First-principles data

shandite-type Rh3Pb2S2 | r2SCAN | enthalpy of formation -0.46 eV atom⁻¹
CuInSeS in #9 | HSE06 | enthalpy of formation -0.61 eV atom⁻¹
211 MAX phase vanadium aluminum carbide | r2SCAN+rVV10 | enthalpy of formation -0.60 eV atom⁻¹ [measured: formation enthalpy -188.3 kJ/mol (298 K, from measured equilibrium temperature)]
La3YO in #221 | r2SCAN+rVV10 | enthalpy of formation -1.25 eV atom⁻¹
Hf2TiO6 in Pbcn | r2SCAN+rVV10 | enthalpy of formation -3.68 eV atom⁻¹
ZnSc2O4 spinel | r2SCAN | enthalpy of formation -3.18 eV atom⁻¹
Zn2SiS4 in I-42m | r2SCAN | enthalpy of formation -0.88 eV atom⁻¹
Ta6Fe16Si7 in #225 | PBEsol | enthalpy of formation -0.55 eV atom⁻¹
Nb2FeB2 in #127 | r2SCAN | enthalpy of formation -0.67 eV atom⁻¹
Li2In2Sn in #164 | r2SCAN+rVV10 | enthalpy of formation -0.23 eV atom⁻¹
BaRh6Si4 in #187 | r2SCAN | enthalpy of formation -0.83 eV atom⁻¹
Li4Ni3Mn5O16 in #10 | r2SCAN+U | enthalpy of formation -1.83 eV atom⁻¹